IrSn [R-3m] by r2SCAN => volume 17.9 A^3/atom [lab value: IrSn (P63/mmc): volume = 19.05 Å³/atom (diffraction)]
ordered Mg₀.₅Zn₀.₅S₀.₂₅Se₀.₇₅ [P4̄2₁m, no. 113] by MS-B86bl => volume 24.3 A^3/atom